DFT results

Rb2Pd3Se4 in Fmmm by GGA-PBE → E_form -0.7 eV/atom
Cu2Ni6O7(OH)2 in C2/m by r2SCAN+rVV10 → maximum local magnetic moment 1.57 μ_B, μ_0M 0.00 T
CsAlCl4 in I-4 by DD-r2SCANH with spin-orbit coupling → calculated E_g 9.1 eV
Li8Mn2ON4 in I4/m by r2SCAN+rVV10 → net magnetization 0.0 μ_B/atom
HBO2 in Cc by r2SCAN+rVV10 → E_form -2.0 eV/atom; vs measured: HBO2 (phase not stated): formation enthalpy -794.25 kJ/mol, or -2.058 eV/atom (298.15 K)
shandite-type Ni3Tl2S2 by r²SCAN → V/N 17 Å³ per atom
Li2BaMg2Te4 in C222 by GGA-PBEsol → net magnetization 0.0 μ_B/atom
K2C2 in I41/acd by r²SCAN → net magnetization 0.0 μ_B/atom
wurtz-kesterite Ag2CdSnS4 by r2SCAN+rVV10 → bulk modulus K 59 GPa
α-Mg3Bi2 in P-3m1 by r2SCAN+rVV10 → shear modulus of elasticity 18 GPa, Young's modulus (Y) 48 GPa; vs measured: shear modulus 13.4 GPa (resonant ultrasound spectroscopy), Young's modulus 36 GPa (by resonant ultrasound spectroscopy)
Tl3Lu2Br9 in P-3m1 by GGA-PBE → density 5.49 g cm⁻³, E_hull (compound itself excluded from the hull) 43 meV atom⁻¹, E_coh 3.31 eV/atom
Ca3PN in Pnma by GGA-PBE → calculated minimum vertical gap between the valence and conduction bands 1.28 eV
K2BC3N3 in Fdd2 by r²SCAN → V/N 18 Å³ per atom
CaCo2P2 in I4/mmm by GGA-PBE → net magnetization 0.2 μ_B/atom
SrCO3 in P41212 by r²SCAN → density 3.80 g cm⁻³, E_hull (compound itself excluded from the hull) 62 meV atom⁻¹, E_coh 5.99 eV/atom; vs measured: SrCO3 (strontianite, Pnma): density 3.7 g/cm³
SrMnNiAs2 in P4/nmm by r²SCAN → maximum local magnetic moment 3.86 μ_B, μ_0M 0.00 T, absolute value of the spin polarization at E_F 0.0 %, energy gain of the FM state over the most stable alternative spin configuration -429 meV per magnetic atom
LuRh(BO3)2 in R-3 by r2SCAN+rVV10 → V/N 10 Å³ per atom
TlNi3CoO8 in R-3m by r2SCAN+rVV10 → shear modulus of elasticity 33 GPa, Young's modulus (Y) 87 GPa
Mn5ZrSi8O24 in P2 by r2SCAN+U+rVV10 → E_form -2.8 eV/atom
CsCl-type EuS by r2SCAN+U, with Eu²⁺ and U = 5 eV → energy position of the first unoccupied 4f state from r²SCAN+U 9.1 eV, position of the highest occupied 4f level (r2SCAN+U) -1.1 eV
MnTaO3F in Cc by r2SCAN+U → density 6.72 g cm⁻³
AgRuF7 in P21 by r2SCAN+rVV10 → maximum local magnetic moment 1.54 μ_B, μ_0M 0.00 T, energy gain of the FM state over the most stable alternative spin configuration -47 meV per magnetic atom
NiPO2F3 in Cc by r2SCAN+U+rVV10 → E_form -2.3 eV/atom
NaAuTe4 in P2/c by r2SCAN+rVV10 → E_form -0.3 eV/atom